Calculated properties

compound & space group & system & method & result & measured \\
\hline
CoNi$_2$Pt & P2/m & constrained to the CoNi$_2$Cu lattice & PBEsol & total magnetic moment per atom 0.80 μB per atom & - \\
BaFe$_2$P$_2$ & I4/mmm & under biaxial strain of -1% in the (100) plane & PBEsol & cell volume per atom 17.2 A^3/atom & unstrained BaFe2P2 (I4/mmm): volume 18.35 Å³/atom (diffraction) \\
Ge$_3$Pb$_2$Si$_3$ & Cm & constrained to the Sn$_2$Ge$_3$Si$_3$ lattice & PBEsol & mean nearest-neighbor separation 2.431 Å; average distance from the Pb site to its 4 nearest neighbors 2.688 Å & - \\
C$_2$HfSi & Pm & - & HSEsol & calculated smallest valence-to-conduction band gap at the same k-point 1.143 eV & - \\
hcp nickel & - & under biaxial strain of -0.8% in the (11$\bar{2}$0) plane & PBEsol & cell length a 2.436 Å; unit-cell edge length c 3.982 Å; density ρ 9.450 g/cm^3; mean nearest-neighbor separation 2.436 Å; d$_{min}$(Ni–first shell) 2.436 Å; longest Ni–neighbour distance in the first coordination sphere 2.465 Å & unstrained Ni (Fm-3m): density 8.9 g/cm³ (fibre); unstrained Ni (α, hcp, P63/mmc): a = 2.49 Å \\
As$_2$Ga$_5$P$_2$Sb & I$\bar{4}$m2 & - & PET-OMAD-S (machine-learned potential) & cell volume per atom 22.7 A^3/atom & - \\
GeO$_8$Si$_3$ & P2/m & +3% strain along the [100] axis, no transverse cell relaxation & PBEsol & mean nearest-neighbor separation 1.802 Å; d$_{min}$(Si–first shell) 1.778 Å; longest Si–neighbour distance in the first coordination sphere 1.850 Å & - \\
TlI-type tin(II) sulfide & - & under biaxial strain of -0.5% in the (100) plane & PBEsol & calculated band-gap energy 0.00 eV & unstrained SnS (orthorhombic (GeS-type, Pnma)): band gap 1.16 eV (single crystal, 20 K, x-polarised optical absorption) \\
Hf$_2$N$_7$Zr$_5$ & C2/m & under biaxial strain of -1.2% in the (010) plane & PET-OMat-S (machine-learned potential) & cell volume per atom 11.8 A^3/atom & - \\
CsCl-type cobalt monoaluminide & - & under biaxial strain of +0.5% in the (110) plane & PET-MAD-S 1.6 (machine-learned potential) & cell volume per atom 11.3 A^3/atom & - \\
MoSeTe & P6$_3$mc & under biaxial strain of +1.6% in the (0001) plane & PET-OMat-S+D3(BJ) (machine-learned potential) & lowest ω$_{opt}$(Γ) (< 0 if imaginary) 27.77 cm⁻¹ & - \\
stannite-type copper zinc tin selenide & - & under biaxial strain of -1.6% in the (001) plane & SevenNet-0 (machine-learned potential) & cell volume per atom 23.7 A^3/atom & unstrained Cu2ZnSnSe4 (I-42m): volume 22.93 Å³/atom (diffraction) \\